At the PET-OMat-S (machine-learned potential) level, CoGa₄Pd₃Sr₂ (P4̄m2) (remark: doubtful: it relaxed to a cell whose proportions differ from the given one's by over 8%) shows a bulk modulus of 74 GPa. At the LAK level, FeNbO₆Pb₂ (Fm3̄m) (remark: not the ground state) shows a largest spin moment on one atom of 4.175 μB. Experiment gives PbFe0.5Nb0.5O3 (alloy, rhombohedral perovskite, R3) an ordered moment of 0.8 μB (polycrystal, for Fe, 77 K, neutron diffraction). According to rSCAN, B₂Fe₃U (P6/mmm) (+3% biaxial strain in the (0001) plane) has a volume of 10.9 Å³/atom. When unstrained B2Fe3U (P6/mmm) is measured, the volume is 11.04 Å³/atom (diffraction). At the HSE06 level, LiCu2AgZrSe4 (P-42m) shows a computed smallest direct gap of 2.707 eV. At the WC level, Al₄IrRh₃ (P4/mmm) (at 10 GPa) shows a density of states within about 0.2 eV of the Fermi level of 0.273 states/eV per atom. At the r2SCAN+rVV10 level, AgCrP₂S₆ (P2/c) (+2.4% uniaxial strain along [001]) (remark: not the ground state) shows a volume of 20.6 Å³/atom. Experiment gives unstrained AgCrP2S6 (P2/c) a volume of 20.32 Å³/atom (diffraction). According to vdW-DF-cx, Al₅Cu₂Ni₂Pt (P4mm) has a density of states within about 0.2 eV of the Fermi level of 0.313 states/eV per atom. At the PBEsol level, CaS₃Zn₂ (C2/m) (remark: doubtful) shows an electron effective mass of 0.40 m_e.